HfSiO4 (Ima2) (+0.5% uniaxial strain along [100]) was studied in DFT (PBE), where its elastic strain energy equals 0.117 meV per atom and its uniaxial stress (tension positive) equals 0.375 GPa. Within DFT (r2SCAN), CuH4BiO4 (No. 10) (remark: doubtful) is found to have an electronic DOS in a window of about ±0.2 eV centered on the Fermi energy of 0.127 states/eV per atom. HfVN2 (P4/mmm) was studied in MACE-MPA-0 (machine-learned potential), where its atomic volume equals 10 Å³ per atom. Ni2AuInSb (No. 156) was studied in MACE-MPA-0 (machine-learned potential), where its incompressibility equals 106 GPa. When Mn3O4 (I41/amd) is measured, the saturation moment per atom is 0.264 μB (body-centred tetragonal, 0 K). hausmannite (Mn3O4) was studied in DFT (LDA) (remark: not the ground state; doubtful: it relaxed to a cell whose proportions differ from the given one's by over 8%), where its net magnetic moment μ equals 1.3 Bohr magnetons per atom. CrTi3ZrN5 (I4mm) was studied in DFT (LDA), where its electronic DOS in a window of about ±0.2 eV centered on the Fermi energy equals 0.371 states/eV per atom, its electron spin polarization in an energy window around EF equals -9.97 % and its maximum spin magnetic moment on a single atom equals 2.322 μB. Li3CuO3 (No. 136) ((001) biaxial strain, ε = -3%) was studied in DFT (PBE), where its strain along the (001) plane normal equals 2.917 %. ZrVSi2 (No. 65) was studied in DFT (PBE) (remark: without LO-TO splitting), where its top zone-centre optical mode equals 365 cm^-1. ordered SrGa1.5Al2.5 (No. 3) (at a pressure of 1 GPa) was studied in DFT (PBEsol), where its longest center-to-vertex distance in the Sr coordination polyhedron equals 3.563 angstrom and its ΔV/V0 equals -1.654 %. When CsPbCl3 (Pm-3m) is measured, the volume is 35.22 Å³/atom (diffraction). cubic perovskite CsPbCl3 was studied in DFT (r2SCAN), where its atomic volume equals 37 Å³ per atom. Within BLYP+U, NiVAsO6 (Cc) is found to have a maximum spin magnetic moment on a single atom of 1.801 μB. Ga5AlSb6 (No. 21) ((001) biaxial strain, ε = -1.5%) was studied in DFT (PBE), where its a equals 6.126 angstrom, its unit-cell parameter b equals 18.37 angstrom, its unit cell dimension c equals 6.299 angstrom, its theoretical density equals 5.181 g/cc, its average nearest-neighbor distance equals 2.676 angstrom and its minimum distance from Al to its nearest neighbors equals 2.682 angstrom. LaPd2Ge2 (No. 139) (-4.5% strain applied along the [001] axis) was studied in optB88-vdW, where its atomic volume equals 20 Å³ per atom. Experimentally, unstrained KNbO3 (P4mm) has a volume of 12.98 Å³/atom (diffraction). Within DFT (PBEsol), cubic KNbO3 ((001) biaxial strain, ε = +1%) is found to have an atomic volume of 13 Å³ per atom. Within DFT (PBEsol), GeSiCSn (Pmm2) is found to have an atomic volume of 18 Å³ per atom. Within DFT (PBEsol), AgGaZr2O6 (P4/mmm) is found to have an electronic DOS in a window of about ±0.2 eV centered on the Fermi energy of 0.460 states/eV per atom.